- cubic cadmium(II) fluoride: BEEF-vdW length of lattice vector a 5.518 Å [experiment: a = 5.39 Å (cF12)]
- galena (lead(II) sulfide) (space group Fm3̄m): DFT-LDA E_form -0.55 eV atom⁻¹ [experiment: formation enthalpy = -100 kJ/mol (298 K)]
- cattierite (cobalt disulfide): HSE V/N 14.8 Å³/atom [experiment: volume = 14.16 Å³/atom (295 K, diffraction)]
- A15 Ti3Ir (space group Pm-3n): r²SCAN0 net spin moment 0.29 Bohr magnetons per atom
- α-copper indium diselenide: r²SCAN+D4 sound velocity, longitudinal 4.06 km s⁻¹, S-wave velocity VS 2.01 km s⁻¹, T_Debye 230 K [experiment: longitudinal speed of sound = 4.143 km/s (polycrystal, 295 K, ultrasonic pulse-echo), transverse speed of sound = 2.1 km/s (diamond-like, literature experiment), Debye temperature = 221.9 K (chalcopyrite)]
- CaB6 (space group Pm-3m): LAK length of lattice vector a 4.148 Å [experiment: a = 4.16 Å (CaB6 type)]
- orthorhombic neodymium orthoferrite: optB88-vdW (remark: 4f levels left out) theoretical minimum vertical gap between the valence and conduction bands 0.59 eV [experiment: optical gap = 2.06 eV (orthorhombic)]
- layered perovskite Sr2RuO4 (space group I4/mmm): RPBE (remark: in its own antiferromagnetic order) net spin moment 0.00 Bohr magnetons per atom